First-principles data

Task: estimate the DFT (PBEsol) result for O substituting for F in rutile MgF2 (P42/mnm) (1 in 16).
Answer: M<sub>tot</sub> per cell 1 Bohr magnetons

Task: estimate the DFT (PBEsol) result for the (110) surface of rock-salt SnAs (Fm-3m) (12.1 Å film).
Answer: E<sub>vac</sub> − E<sub>F</sub> 4.52 eV

Task: estimate the PET-MAD-S 1.6 (machine-learned potential) result for a (110) slab of chalcopyrite cadmium germanium arsenide (6.4 Å film).
Answer: surface energy σ 0.62 J m⁻²

Task: estimate the PBE+rVV10L result for a (100) slab of NiPdSi<sub>2</sub> (Pmn2<sub>1</sub>) (10.2 Å film) (remark: doubtful: it includes the strain energy of another functional's geometry).
Answer: surface energy σ 1.85 J m⁻²

Task: estimate the DFT (PBEsol) result for Si<sub>4</sub>Ge<sub>3</sub>C (P-43m).
Answer: v<sub>L</sub> (polycrystal) 6.853 km/s, polycrystalline shear wave velocity 4.041 km/s and Θ<sub>D</sub> (elastic) 509.4 K

Q: What does DFT (PBE) give for a thin (001)-oriented layer of niobium carbide (about 11 Å thick, with Hf for the outermost Nb)?
A: The electronic DOS in a window of about ±0.2 eV centered on the Fermi energy is 0.312 states/eV per atom.

Task: estimate the PET-OMAD-S+D3(BJ) (machine-learned potential) result for cassiterite (tin dioxide).
Answer: volume 12.0 Å³ per atom
In experiments on it, the volume is 11.92 Å³/atom (diffraction).

Q: What does DFT (PBE) give for a (001) slab of MnP-type molybdenum monoarsenide (Pnma) (12.8 Å film) (remark: doubtful: it includes the strain energy of another functional's geometry)?
A: The surface energy σ is 1.79 J m⁻².

Task: estimate the HSE06 hybrid DFT result for ScAlN2 (P4/mmm).
Answer: computed band gap E<sub>g</sub> 1.81 eV

Task: estimate the HSEsol result for SiGe<sub>3</sub> (Cmcm).
Answer: computed band gap E<sub>g</sub> 0.91 eV

Q: What does r2SCAN meta-GGA give for a (110) slab of NiSiAs (F-43m) (9.9 Å film)?
A: The E<sub>vac</sub> − E<sub>F</sub> is 4.80 eV.

Q: What does PBE0@PBE give for a (11-20) slab of ZnCdTe<sub>2</sub> (R3m) (9.0 Å film)?
A: The computed minimum direct band gap is 2.902 eV.

Q: What does r2SCAN+rVV10 give for the point defect Nb<sub>Ta</sub> in MoTaS<sub>2</sub>Se<sub>2</sub> (P-6m2) (1 in 4) (remark: doubtful: the cells may differ in a second way, such as a distortion that only some of them made, so their differences needn't come from the stated change)?
A: The electronic DOS in a window of about ±0.4 eV centered on the Fermi energy is 0.411 states/eV per atom.

Task: estimate the LAK result for InAlSc<sub>2</sub>O<sub>6</sub> (R3).
Answer: electron effective mass m* 0.50 mₑ

Q: What does PBE+D3(BJ) give for a two-dimensional crystal of WSSe (R3m) (3 layers)?
A: The hole effective mass m<sub>h</sub>* harmonically averaged over directions is 0.913 mₑ.

Q: What does DFT (PBEsol) give for the point defect V<sub>N</sub><sup>0</sup> in Nb<sub>3</sub>CN<sub>2</sub> (P-6m2) (24-atom cell)?
A: The electronic DOS in a window of about ±0.4 eV centered on the Fermi energy is 0.369 states/eV per atom.